First-principles data

Task: estimate the PET-OMat-S+D3(BJ) (machine-learned potential) result for a sheet of HgI2 (remark: without LO-TO splitting).
Answer: highest optical phonon frequency at Γ 134 cm⁻¹

Q: What does PBE+D3 give for Zn2SeTe [P3m1] (-1% biaxial strain in the (11-20) plane) (remark: without LO-TO splitting)?
A: The highest optical phonon frequency at Γ is 221 cm⁻¹.

Task: estimate the GFN1-xTB (tight binding) result for the tin silicide SnSi$_2$ [Imm2, #44] (remark: without LO-TO splitting).
Answer: highest optical phonon frequency at Γ 478 cm⁻¹

Task: estimate the GGA-PBE result for tetragonal SrTiO$_3$ [I4/mcm, #140] (ε$_{biax}$ = -3.6% in the (001) plane, all other strains zero) (remark: without LO-TO splitting).
Answer: highest optical phonon frequency at Γ 863 cm⁻¹
Experimentally, unstrained SrTiO3 (cubic perovskite, Pm-3m) has a highest zone-centre phonon of 546 cm⁻¹ (earlier experimental reports).

Task: estimate the GGA-PBEsol result for the scandium cadmium indium oxide ScCd$_2$InO$_5$ [P6$_3$/mmc, #194] (remark: without LO-TO splitting).
Answer: highest optical phonon frequency at Γ 613 cm⁻¹

Q: What does GGA-PBE give for intermetallic NbBi [I4$_1$md, #109] (remark: without LO-TO splitting)?
A: The highest optical phonon frequency at Γ is 200 cm⁻¹.

Q: What does r²SCAN give for B2 TiFe (remark: without LO-TO splitting)?
A: The highest optical phonon frequency at Γ is 260 cm⁻¹.

Task: estimate the GGA-PBEsol result for ordered Ge$_{0.5}$Si$_{0.5}$O$_2$ [Cmmm, #65] (ε = +1.5% along [100], all other strain components zero) (remark: without LO-TO splitting).
Answer: highest optical phonon frequency at Γ 856 cm⁻¹

Q: What does LDA give for ordered Ga$_{0.5}$Al$_{0.5}$Sb [P3m1, #156] (remark: without LO-TO splitting)?
A: The highest optical phonon frequency at Γ is 324 cm⁻¹.

Task: estimate the PET-OMat-S (machine-learned potential) result for TiMoN2 [P-6m2] (remark: without LO-TO splitting).
Answer: highest optical phonon frequency at Γ 628 cm⁻¹

Q: What does GGA-PBEsol give for B$_3$NP$_2$ [Imm2, #44] (+1% equibiaxial strain in (100)) (remark: without LO-TO splitting)?
A: The highest optical phonon frequency at Γ is 942 cm⁻¹.

Task: estimate the GGA-PBEsol result for marcasite-type RuAs$_2$ [Pnnm, #58] (ε_[010] = +0.75%, uniaxial) (remark: without LO-TO splitting).
Answer: highest optical phonon frequency at Γ 302 cm⁻¹

Q: What does GGA-PBEsol give for rock-salt NaBr [Fm-3m] (+4.5% biaxial strain in the (001) plane, other dimensions held) (remark: without LO-TO splitting)?
A: The highest optical phonon frequency at Γ is 140 cm⁻¹.
As measured, NaBr (Fm-3m) has a highest zone-centre phonon of 135 cm⁻¹ (film, far-infrared transmission).

Q: What does rigid-ion Morse (force field) give for BaAl2ZrO6 [R32] (at 6 GPa) (remark: without LO-TO splitting)?
A: The highest optical phonon frequency at Γ is 903 cm⁻¹.

Q: What does RPBE+U give for tetragonal PbTiO3 [P4mm] (remark: doubtful: it relaxed to a cell whose proportions differ from the given one's by over 8%; without LO-TO splitting)?
A: The highest optical phonon frequency at Γ is 763 cm⁻¹.
When it is measured, the highest zone-centre phonon is 794 cm⁻¹ (tetragonal, single crystal, A1(LO3) mode, Raman).

Q: What does PET-MAD-S 1.6 (machine-learned potential) give for Ge$_5$Si$_9$ [R3m, #160] (remark: without LO-TO splitting)?
A: The highest optical phonon frequency at Γ is 494 cm⁻¹.